DFT results

crystal	space group	system	theory	remark	result	expt.
GaIn₂Sb₃	Cm	Sn replacing Ga (SnGa), substituted fraction x = 1/5	SevenNet-0 (machine-learned potential)	-	substitution energy 0.34 eV	-
ordered Si₁.₅Ge₀.₅C	Pm	-	PBE	-	heat of formation 0.31 eV atom⁻¹	-
HfO2	Pca21	(100) surface, 10.4 Å film	RPBE	doubtful: it includes the strain energy of another functional's geometry	E_surf 0.82 J/m^2	-
Zn₄BeSe₅ (1 0 0) surface	I4̄m2	7.9 Å thick film	PBE	-	average nearest-neighbor distance 2.365 Å; film thickness (nucleus to nucleus) 6.529 Å; min. internuclear distance 2.182 Å	-
HfGeSi4N8	I-4	-	PBE	-	cell volume per atom 10.9 Å3/atom	-
ZnSiO₃	C2/m	-	PBEsol	-	cell volume per atom 9.5 Å3/atom	ZnSiO3 (C2/c): volume 11.05 Å³/atom (diffraction)
Ta4C3	R3m	neutral Ta vacancy (site 4 of 4), 28-atom cell	WC	-	density of states within about 0.4 eV of the Fermi energy 0.385 states/eV per atom	-
NiP₂O₆ (112̄0) surface	P3̄1m	6.7 Å thick film	PBEsol	not the ground state	ionization potential (IP) 6.96 eV	-
tolbachite (CuCl₂)	-	2D sheet, number of layers: 2	PBE+D3(BJ)	-	ionization potential (IP) 6.60 eV	-
ordered W₀.₅Mo₀.₅Te₂	Pmn2₁	2D sheet, number of layers: 3	optB86b-vdW	doubtful	electron work function 4.60 eV	-
α-quartz SiO₂ (0001) surface	-	5.5 Å thick film	HSEsol	-	calculated direct gap Eg,dir 5.103 eV	bulk SiO2 (P42/mnm): optical gap 8.75 eV (single crystal, 290 K, optical absorption threshold)
GaIn₅Se₆	-	2D sheet	PBE+D3(BJ)	doubtful	ionization potential (IP) 5.98 eV	-
pseudobrookite Ti₂MgO₅ (0 0 1) surface	-	15.2 Å thick film	MACE-MPA-0+D3(BJ) (machine-learned potential)	-	E_surf 1.47 J/m^2	-
GeTiO₃	R3̄	2D sheet, 1L	rev-vdW-DF2	-	heat of formation -2.44 eV atom⁻¹	-
CrTa₂Si₆ (0 0 1) surface	C222	12.9 Å thick film	PBE	doubtful	density of states within about 0.2 eV of the Fermi energy 0.595 states/eV per atom	-
Ga₃Te₄	Fd3̄m	Zn replacing Ga (ZnGa) (4-fold site), dopant: Zn, 8.33%	r2SCAN	-	unit-cell parameter a 11.70 Å; average of the 4 shortest interatomic distances from the doping site 2.661 Å; relative variation of the volume per atom -0.685 %	-
ordered Hg₀.₅Cd₀.₅Se₀.₅Te₀.₅ (112̄0) surface	R3m	4.6 Å thick film	HSE06	-	ionization potential (IP) 5.89 eV	-
Mn3Ir	P63/mmc	(0001) surface, 6.0 Å film	MACE-MPA-0 (machine-learned potential)	-	E_surf 2.28 J/m^2	-
MnLaSi₂	Cmcm	neutral Si vacancy (VSi) (3-fold site), 32-atom simulation cell, with respect to the elemental phases	vdW-DF	doubtful: it includes the strain energy of another functional's geometry	defect formation energy 0.48 eV	-
ordered In₀.₄Ga₀.₂Al₀.₄N	R3m	neutral Al-on-In antisite defect (AlIn) (site 1 of 2), 30-atom simulation cell, with respect to the elemental phases	PBE	doubtful: it includes the strain energy of another functional's geometry	defect formation energy -3.58 eV	-
SnO₂	P6₃mc	2D sheet, number of layers: 5	rev-vdW-DF2	-	cleaving energy 0.33 J/m^2	-
TaSi (0001) surface	P6₃/mmc	4.9 Å thick film	PBE	-	electron work function 5.00 eV	-
Na₅C₃N₆	Im3̄m	neutral Na vacancy (VNa) (site 2 of 2), 28-atom supercell	PBE	doubtful: the average over energy may be far from the value at the Fermi level itself, and can even change the other way	density of states within about 0.4 eV of the Fermi energy 0.507 states/eV per atom	-
FeCoPtNi	P4mm	-	LDA	-	calculated band gap Eg 0.00 eV	-